Within r2SCAN+D3(BJ), a sheet of Ga4Se3S [C2/m] (1 layer) is found to have a computed direct gap E_g,dir of 2.635 eV.

Within TM, the (010) surface of Hg2Zn2S3Se [Cm] (10.0 Å film) is found to have a computed direct gap E_g,dir of 1.414 eV.

Within r²SCAN, a TaYN2O(010) slab [Pmc2_1] (18.4 Å thick film) is found to have a computed direct gap E_g,dir of 2.766 eV. When bulk TaYN2O (alloy, Pnma) is measured, the band gap is 2.1 eV (diffuse reflectance).

an AgBaP(11-20) slab [P6_3/mmc] (8.9 Å thick film) was studied in r2SCAN+SOC, where its computed direct gap E_g,dir equals 0.847 eV.

Within HSE06, a SnKH(010) slab [P2_1/m] (11.4 Å thick film) is found to have a computed direct gap E_g,dir of 0.776 eV.

The (11-20) surface of CdInPSe [R3m] (4.2 Å film) was studied in GGA-PBEsol, where its computed direct gap E_g,dir equals 1.879 eV.

Within r²SCAN, SnCdRb2Cl6 [R-3] is found to have a computed direct gap E_g,dir of 3.056 eV.

Within EV93, the (11-20) surface of Sc2Te3 [R-3] (14.1 Å film) is found to have a computed direct gap E_g,dir of 0.687 eV.

a Ca4N2ClI(11-20) slab [R-3m] (3.7 Å thick film) was studied in HSE06, where its computed direct gap E_g,dir equals 1.944 eV.

Within HSE06, Zn2CdSTe2 [P3m1] is found to have a computed direct gap E_g,dir of 1.556 eV.

A free-standing 2D crystal of Bi2S2Se [R-3m] (1-layer) was studied in N12-SX, where its computed direct gap E_g,dir equals 2.250 eV.

Within HISS, a Zn2Hg2CdTe5(100) slab [I-4m2] (6.7 Å thick film) is found to have a computed direct gap E_g,dir of 1.983 eV.

an AgNa2Cl3(100) slab [Immm] (7.9 Å thick film) was studied in PBEsol+D3(BJ), where its computed direct gap E_g,dir equals 2.474 eV.

In2SeS [P6_3mc] was studied in HISS, where its computed direct gap E_g,dir equals 1.766 eV and its m_h* (harmonic average over directions) equals 0.340 m₀.

an AlInPSb(11-20) slab [R3m] (6.3 Å thick film) was studied in HSEsol+SOC, where its computed direct gap E_g,dir equals 0.809 eV.

a ZnYAsO(11-20) slab [R-3m] (3.9 Å thick film) was studied in HSE06, where its computed direct gap E_g,dir equals 2.399 eV. Experiment gives bulk ZnYAsO (P4/nmm) a band gap of 1.9 eV (optical).

Ti2ScKO6 [C2/c] was studied in GGA-PBEsol, where its computed direct gap E_g,dir equals 3.382 eV.

Within r²SCAN, a film, in (11-20) orientation, of TlYGeBr6 (thickness ≈ 14 Å, indices referred to the ordered cell) is found to have a computed direct gap E_g,dir of 3.660 eV.

Within HISS, AlHg2AgS4 [I-42m] is found to have a computed direct gap E_g,dir of 2.039 eV.

an AlIn2NP2(010) slab [Imm2] (9.8 Å thick film) was studied in HISS, where its computed direct gap E_g,dir equals 1.112 eV.

Within HISS+SOC, the (010) surface of Pb5Se3Te2 [Immm] (9.4 Å film) is found to have a computed direct gap E_g,dir of 0.414 eV.

Within r2SCAN+D3(BJ), a free-standing 2D crystal of Ca2SCl2 [R-3m] (3 layers thick) is found to have a computed direct gap E_g,dir of 4.681 eV.

Within r2SCAN+D3(BJ), a ZnHg2Te3(100) slab [I-4m2] (6.7 Å thick film) is found to have a computed direct gap E_g,dir of 1.184 eV.

CaPb2Te3 [P-3m1] was studied in HSE06, where its computed direct gap E_g,dir equals 1.624 eV.

Within HSE06+D3(BJ), a free-standing 2D crystal of Sb2SSeI2 [Pm] (2 layers thick) is found to have a computed direct gap E_g,dir of 1.992 eV and a m_h* (harmonic average over directions) of 1.053 m₀.

Within BEEF-vdW, a sheet of ZrSn2S4Se2 [C2/m] (2 layers) is found to have a computed direct gap E_g,dir of 1.154 eV.

Within HISS+SOC, the (110) surface of CsBr2 [I4/mmm] (10.3 Å film) is found to have a computed direct gap E_g,dir of 3.527 eV.

a lithium orthoniobate(100) slab [I4/mmm] (8.2 Å thick film) was studied in GGA-PBEsol, where its computed direct gap E_g,dir equals 2.917 eV.

Within HSE06, a CuAuBa2As2(11-20) slab [P-6m2] (8.8 Å thick film) is found to have a computed direct gap E_g,dir of 1.026 eV.

Within HSE06, an ytterbium(II) bromide(110) slab [Pnnm] (9.3 Å thick film) (remark: doubtful: two programs disagree under PBEsol; 4f levels left out) is found to have a computed direct gap E_g,dir of 5.428 eV.

a Zn4CdSe4Te(100) slab [I-4m2] (8.2 Å thick film) was studied in PBEsol+D3(BJ), where its computed direct gap E_g,dir equals 1.698 eV.

an Al4InAs3Sb2(100) slab [C2] (14.1 Å thick film) was studied in HSEsol, where its computed direct gap E_g,dir equals 1.067 eV.